## CaPSY in P4/mmm, -1.6% biaxial strain in the (100) plane
DFT-PBEsol results
c: 5.552 Å
D_calc: 3.678 g/cc
mean nearest-neighbour distance: 2.776 Å
shortest Y–X distance (X in the first shell): 2.776 Å
d_max from Y to its first coordination shell: 2.795 Å
strain perpendicular to the (100) plane: 1.035 %

## rhombohedral BaTiO3 in R3m, -1.2% biaxial strain in the (0001) plane
DFT (LDA) results
m_e*: 0.67 m_0
measured: unstrained BaTiO3 (phase not stated): electron mass = 10 m_e (smallest effective mass, slightly oxygen-deficient)

## ordered Hf0.4Ti0.6O2 in R-3m
DFT-PBE results
V/N: 10.0 A^3/atom

## BaClF in P4/nmm, -0.5% biaxial strain in the (100) plane
HSE06@PBE results
theoretical E_g: 6.82 eV

## In2GaAlSe6 in P-6m2
SevenNet-0 (machine-learned potential) results
V/N: 25.4 A^3/atom

## nevskite (BiSe) in P-3m1, +0.8% biaxial strain in the (0001) plane
PBE+D3(BJ) results
a-axis length: 4.251 Å
c: 22.40 Å
D_calc: 8.184 g/cc
mean nearest-neighbour distance: 2.939 Å
shortest Se–X distance (X in the first shell): 2.876 Å
d_max from Se to its first coordination shell: 3.093 Å
measured: unstrained BiSe (P-3m1): a = 5.99 Å (298 K); unstrained BiSe (hexagonal, P-3m1): density = 8.4 g/cm³

## Li2N2Sn in P-3m1, +1% uniaxial strain along [0001]
DFT-PBEsol results
V/N: 10.1 A^3/atom

## Al5Ta3 in Pmmm, +1.2% biaxial strain in the (010) plane
DFT-r2SCAN results
density of states within about 0.2 eV of the Fermi energy: 0.435 states/eV per atom
strain energy E_s: 3.401 meV atom⁻¹
mean in-plane normal stress in the tension-positive convention: 2.773 GPa

## AgAlAs2P2 in C2
DFT-PBE results
directionally averaged hole effective mass (harmonic mean): 0.557 m_0

## ordered Mg0.5Zn0.5O in R-3m, +1% uniaxial strain along [0001]
DFT-PBEsol results
static dielectric constant: 16.8

## D023 Al3Hf, -2% uniaxial strain along [001]
DFT-PBEsol results
a-axis length: 3.984 Å
c: 16.72 Å
D_calc: 6.495 g/cc
mean nearest-neighbour distance: 2.817 Å
shortest Hf–X distance (X in the first shell): 2.817 Å
d_max from Hf to its first coordination shell: 2.958 Å
measured: unstrained Al3Hf (I4/mmm): a = 3.988, c = 17.157 Å (diffraction); unstrained Al3Hf (I4/mmm): density = 6.31 g/cm³ (X-ray)

## N3TiZr2 in P-3m1
MACE-MPA-0 (machine-learned potential) results
compression modulus: 257 GPa